Task: estimate the DFT-PBE result for BaSi6N8 (Imm2) (-0.5% biaxial strain parallel to (100)).
Answer: hole mass (harmonic mean over directions) 1.803 m_e, energy relative to the unstrained cell 0.731 meV/atom and mean in-plane stress, positive in tension -1.789 GPa

Task: estimate the PW91 result for Y2HfZrO7 (Cm).
Answer: hole mass (harmonic mean over directions) 1.750 m_e

Task: estimate the DFT (LDA) result for bcc In.
Answer: volume 24.8 Å³/atom
Experimentally, In (I4/mmm) has a volume of 26.14 Å³/atom (diffraction).

Q: What does PET-MAD-S 1.6 (machine-learned potential) give for ordered Cd0.625Zn0.375Te (Cm)?
A: The bulk modulus is 41 GPa.

Task: estimate the HSE06@PBE result for ordered In0.5GaAl0.5O3 (Cm).
Answer: calculated smallest direct gap 3.843 eV

Q: What does MACE-MPA-0 (machine-learned potential) give for D023 Al3Hf?
A: The volume is 16.9 Å³/atom.

Task: estimate the optB88-vdW result for Ta2O5 (Cmmm) (ε_biax = +2% in the (100) plane, all other strains zero).
Answer: calculated smallest direct gap 2.796 eV
When unstrained Ta2O5 (Amm2) is measured, the band gap is 4.0 eV (powder, diffuse reflectance).

Task: estimate the MACE-MPA-0 (machine-learned potential) result for CoPtLu2C2 (Pmmm) (remark: without LO-TO splitting).
Answer: highest zone-center phonon frequency 950 cm-1

Q: What does r2SCAN+rVV10 give for PbSiC2 (P-6m2) (remark: doubtful: two programs disagree under rev-vdW-DF2)?
A: The lattice constant c is 7.043 Å.

Q: What does DFT (LDA) give for ordered Ge0.25Si0.75C (P3m1) (ε_biax = -1.5% in the (0001) plane, all other strains zero)?
A: The calculated smallest direct gap is 3.265 eV.

Q: What does DFT-HSE06 give for TaLiO3 (Cmcm)?
A: The calculated band gap is 5.30 eV.
When TaLiO3 (R3c) is measured, the band gap is 4.7 eV.

Q: What does DFT-PBEsol give for ordered MgGe0.5Si0.5N2 (P21) (ε_biax = +1% in the (010) plane, all other strains zero)?
A: The mean electron effective mass is 0.30 m_e.

Q: What does DFT-PBEsol give for MnN2O6 (Pa-3) (+1% uniaxial strain along [111])?
A: The lattice constant a is 7.653 Å, the density is 2.652 g/cm³, the mean distance to the nearest neighbour is 1.361 Å, the shortest distance from N to its first shell of neighbours is 1.259 Å, the longest distance from N to its first shell of neighbours is 1.260 Å and the mean transverse strain is -0.315 %.
As measured, unstrained MnN2O6 (phase not stated) has a density of 2.2 g/cm³. As measured, unstrained MnN2O6 (Pa-3) has a = 7.527 Å (diffraction).

Task: estimate the DFT-PBE result for VTiO4 (Cmmm) (+1% biaxial strain parallel to (001)) (remark: doubtful: the average over energy may be far from the value at the Fermi level itself, and can even change the other way).
Answer: density of states within about 0.2 eV of the Fermi level 0.462 states/eV per atom

Q: What does AM05+SOC give for B2 ScRu (Pm-3m) (-3% uniaxial strain along [110])?
A: The density of states within about 0.2 eV of the Fermi level is 0.910 states/eV per atom and the mean Fermi velocity is 5.092 10⁵ m/s.

Task: estimate the DFT-PBE result for ordered W0.5Mo0.5N (P63/mmc).
Answer: density of states within about 0.2 eV of the Fermi level 0.358 states/eV per atom

Task: estimate the DFT-r2SCAN result for Sc4Y3N7 (R-3m) (ordered, space group R-3m, 29% unlike pairs).
Answer: calculated smallest direct gap 1.075 eV

Task: estimate the DFT (LDA) result for MnMgTe2 (P-4m2).
Answer: largest spin moment on one atom 4.297 μB

Q: What does revPBE+D3 give for wurtzite AlN (-4.5% [11-20] uniaxial strain) (remark: doubtful: it includes the strain energy of another functional's geometry)?
A: The energy relative to the unstrained cell is 11.88 meV/atom.

Task: estimate the GLLB-SC result for CaCl2-type CaBr2 (Pnnm) (+0.5% uniaxial strain along [010]).
Answer: hole mass (harmonic mean over directions) 0.990 m_e

Task: estimate the PW91 result for Ru3O4 (I41/amd) (fixed Fe3O4 cell).
Answer: calculated band gap 0.00 eV

Q: What does DFT-PBEsol give for a free-standing 2D crystal of ordered Ge2PBr0.5Cl0.5?
A: The lattice constant a is 3.701 Å, the lattice constant b is 4.428 Å, the mean distance to the nearest neighbour is 2.462 Å, the height between the outermost atoms is 8.325 Å, the shortest distance from P to its first shell of neighbours is 2.396 Å and the longest distance from P to its first shell of neighbours is 2.465 Å.

Q: What does PET-OMat-S (machine-learned potential) give for CoVSi (F-43m)?
A: The formation energy is -0.54 eV/atom.

Q: What does DFT-PBEsol give for w-BN (-1.6% biaxial strain parallel to (11-20))?
A: The static dielectric constant is 6.7.
As measured, unstrained BN (phase not stated) has a static permittivity of 7.1 (298 K, from infrared measurement).

Task: estimate the DFT-PBE result for Nb2SrPbO6 (I-42m).
Answer: volume 13.5 Å³/atom

Q: What does HSE06@PBE give for Zr2GeSiO8 (I-4) (-3.6% uniaxial strain along [001])?
A: The calculated smallest direct gap is 6.216 eV.

Task: estimate the DFT-PBE result for BaF2 (Pnma) (fixed PbF2 cell) (remark: doubtful).
Answer: hole mass (harmonic mean over directions) 2.086 m_e

Task: estimate the PW91 result for ordered GeHf0.5Ti0.5O3 (P4/mmm) (fixed Sn2HfTiO6 cell).
Answer: calculated smallest direct gap 1.617 eV

Q: What does DFT-r2SCAN give for HfZr3S8 (P1)?
A: The density is 4.776 g/cm³, the mean distance to the nearest neighbour is 2.543 Å, the lattice constant a is 6.140 Å, the lattice constant b is 6.366 Å, the lattice constant c is 6.393 Å and the mean distance from the S site to its first shell of neighbours is 2.617 Å.

Q: What does DFT-PBE give for GeAl2 (P-3m1)?
A: The density is 4.033 g/cm³, the mean distance to the nearest neighbour is 2.841 Å, the lattice constant a is 2.956 Å, the lattice constant c is 6.886 Å and the mean distance from the Ge site to its 12 nearest neighbours is 2.918 Å.

Q: What does MACE-MPA-0 (machine-learned potential) give for Mg2AgAu (P4/mmm)?
A: The lowest optical phonon at the zone centre (negative if imaginary) is 49.95 cm⁻¹.

Task: estimate the DFT-PBEsol result for ordered YIn0.5Ga0.5O3 (P-6m2).
Answer: mean electron effective mass 0.37 m_e